Calculated properties

| Formula | Space group | System | measured | Functional | Remark | Result |
|---|---|---|---|---|---|---|
| K3NaN4I2 | Cm | - | - | PBEsol | - | lowest optical phonon frequency at Γ (imaginary shown as negative) 32.83 cm^-1 |
| Na3In2GaO6 | P-31m | +1% uniaxial strain along [0001] | - | GW (G0W0 from r2SCAN) | - | calculated Eg (direct) 4.105 eV |
| ordered Hf0.5Zr0.5SiO4 | I-4 | -1.2% biaxial strain in the (001) plane | - | PBEsol | - | lowest optical phonon frequency at Γ (imaginary shown as negative) 170.6 cm^-1; directionally averaged lattice thermal conductivity κL at 300 K 13.86 W/m·K; lattice contribution to the thermal conductivity normal to the c axis at 300 K 15.76 W/m·K; lattice thermal conductivity κL along c at 300 K 10.07 W/m·K; isotropic average of the lattice thermal conductivity tensor at 300 K in the absence of isotopic disorder 14.00 W/m·K |
| SrCu3Si2 (strontium copper silicide) | P6/mmm | on the lattice of SrPt3Si2 | - | PBEsol | - | c-axis resistivity–mean free path product 8.569 10⁻¹⁶ Ω m² |
| Sc4S3O3 | C2 | - | - | PBEsol | - | average volume per atom 16.7 Å³/atom |
| Ti2PtPdCu2Al2 | P-4m2 | - | - | SevenNet-0 (machine-learned potential) | doubtful: it relaxed to a cell whose proportions differ from the given one's by over 8% | lowest optical phonon frequency at Γ (imaginary shown as negative) 31.27 cm^-1 |
| Mg3BN3 (magnesium boron nitride) | P4/mmm | - | Mg3BN3 (P63/mmc): volume 12.46 Å³/atom (diffraction) | r²SCAN | - | average volume per atom 10.7 Å³/atom |
| NaAg2BiBr4Cl2 | P1 | - | - | PBEsol | - | bulk modulus B 27 GPa |
| ordered In0.6Ga0.4As0.8Sb0.2 | R3m | at 3 GPa | - | r²SCAN | - | average volume per atom 26.2 Å³/atom |
| TiTaC (titanium tantalum carbide) | R3m | - | - | LDA (VWN) | - | electronic DOS in a window of about ±0.2 eV centered on the Fermi energy 0.692 states/eV per atom; average Fermi velocity 3.519 10⁵ m/s |
| intermetallic HfNb2Mo | P4/mmm | +4.5% shear strain between [001] and [100] | - | PBEsol | - | lowest optical phonon frequency at Γ (imaginary shown as negative) 106.2 cm^-1 |
| Ga7N2P2As3 | R3m | - | - | LDA | - | calculated electronic band gap 0.00 eV |
| intermetallic Ni2AuIn2 | P3m1 | - | - | r²SCAN | - | ΔEf -0.17 eV/atom |
| InGa6P7 (indium gallium phosphide) | R3m | at 4 GPa | - | PBEsol | - | lowest optical phonon frequency at Γ (imaginary shown as negative) 38.50 cm^-1 |
| ordered HfTa1.5Nb0.5C3 | P-3m1 | - | - | HSE06 | - | calculated electronic band gap 0.00 eV |
| Ga3AlBP5 | R3m | - | - | HSE06 | - | calculated Eg (direct) 1.561 eV; orientationally averaged effective hole mass (harmonic average) 0.261 mₑ |
| Sc2Al2GeO8 | C2/m | - | - | MACE-MPA-0+D3(BJ) (machine-learned potential) | - | average volume per atom 10.5 Å³/atom |
| intermetallic Zr2AuAg | Pmmm | on the lattice of Zr2AuZn | - | PBEsol | - | electronic DOS in a window of about ±0.2 eV centered on the Fermi energy 0.977 states/eV per atom; average Fermi velocity 4.556 10⁵ m/s; direction-averaged Drude plasma frequency 6.521 eV; orientation-averaged ρλ product 6.720 10⁻¹⁶ Ω m² |
| GeSSe | I212121 | - | - | LDA | - | calculated Eg (direct) 1.842 eV |
| Pd2Ni4ZnCd5 | I4/mmm | at 6 GPa | - | HSE12s | - | electronic DOS in a window of about ±0.4 eV centered on the Fermi energy 0.270 states/eV per atom |
| Sc3Zn2Ge (scandium zinc germanide) | P-3m1 | - | - | AM05 | - | ΔEf -0.54 eV/atom |
| VRh | Cmmm | +4.5% biaxial strain in the (100) plane | - | vdW-DF | - | calculated electronic band gap 0.00 eV |
| Li4ZnN2 (lithium zinc nitride) | R-3m | - | - | PET-OMat-S (machine-learned potential) | - | bulk modulus B 67 GPa |
| Pb2HgSnTe4 (lead mercury tin telluride) | R3m | - | - | r²SCAN | - | average volume per atom 32.7 Å³/atom |
| brownmillerite barium indate | - | -1% biaxial strain in the (001) plane | - | MS-B86bl | - | E(ε) − E(0) 2.176 meV atom⁻¹; mean in-plane stress σ∥ (positive = tensile) -1.731 GPa |
| BaRh2Sb (barium rhodium antimonide) | R-3m | - | - | SG4 | - | electronic DOS in a window of about ±0.2 eV centered on the Fermi energy 0.422 states/eV per atom; average Fermi velocity 4.223 10⁵ m/s |
| Sn2Cd2SSe3 | R3m | - | - | HSE06 | - | average volume per atom 24.4 Å³/atom |
| La3CoSn | Pm-3m | +1.6% biaxial strain in the (111) plane | - | SevenNet-l3i5 (machine-learned potential) | - | E(ε) − E(0) 2.627 meV atom⁻¹; mean in-plane stress σ∥ (positive = tensile) 0.838 GPa |
| ZnNbF6 (zinc niobium fluoride) | P312 | +2.4% biaxial strain in the (0001) plane, other dimensions held | - | PBEsol+DMFT | - | max. long-lived d moment (PM state) 0.930 μB; max. instantaneous d moment 1.325 μB |
| Ca3S2Se | P-3m1 | - | - | PET-MAD-S 1.6 (machine-learned potential) | - | ΔEf -2.43 eV/atom |
| CuHg2AlTeS3 | P1 | - | - | PBEsol | - | Debye temperature from elastic constants 216.4 K |
| Mg4RhAg | P4/mmm | at 1.5 GPa | - | r²SCAN | without LO-TO splitting | highest phonon wavenumber at q = 0 (without LO–TO splitting) 349 cm^-1 |